Simulation summary

Measurements on Al0.25Ga0.25In0.5P (alloy, F-43m) find a band gap of 2.25 eV (disordered alloy, at direct-indirect crossover composition). DFT (r2SCAN) gives In2GaAlP4 [Cm] a calculated E_g of 1.65 eV.

DFT (LDA) predicts that the (100) facet of CCOC (Ca2CuO2Cl2) [I4/mmm] (t_film = 9.5 Å) has an electronic DOS in a window of about ±0.2 eV centered on the Fermi energy of 0.217 states/eV per atom.

PW91 predicts that TiVSi4 [Amm2] has an electronic DOS in a window of about ±0.2 eV centered on the Fermi energy of 0.505 states/eV per atom.

PBE+D3(BJ) predicts that Cs2Pb2IBr5 [I4/mmm] (remark: doubtful: it includes the strain energy of another functional's geometry) has a ΔH_mix relative to CsPbBr3 (Pm-3m) and CsPbI3 (Pm-3m) of 3.372 meV/atom.

SevenNet-l3i5+D3(BJ) (machine-learned potential) gives AgGaSeS [I2_12_12_1] a V/N of 22.9 Å3/atom.

DFT (r2SCAN) predicts that lanthanum substituting for yttrium in FeB-type YNi [Pnma] (1 out of 16) has a ΔE_sub of 0.37 eV.

As measured, BP (F-43m) has a volume of 11.77 Å³/atom (diffraction). PET-OMAD-S+D3(BJ) (machine-learned potential) gives zinc-blende BP [F-43m] a V/N of 11.3 Å3/atom.

WC gives PdAu [R-3m] (remark: doubtful) an electronic DOS in a window of about ±0.4 eV centered on the Fermi energy of 0.641 states/eV per atom.

PBE+D3 predicts that the (10-10) facet of wurtzite indium mononitride [P6_3mc] (t_film = 9.2 Å) has an ionization potential of 5.13 eV.

WC predicts that the (010) facet of CdHgZnTe3 [Imm2] (t_film = 9.0 Å) has an ionization potential of 5.12 eV.

r²SCAN+rVV10 gives AgBP2S6 [C2] a ΔE_f of -0.24 eV per atom.

DFT-PBE gives Ge substituting for Ga in In2GaAlSb4 [P1] (1 in 4) a calculated energy of the lowest unoccupied state relative to the highest occupied state of 0.000 eV.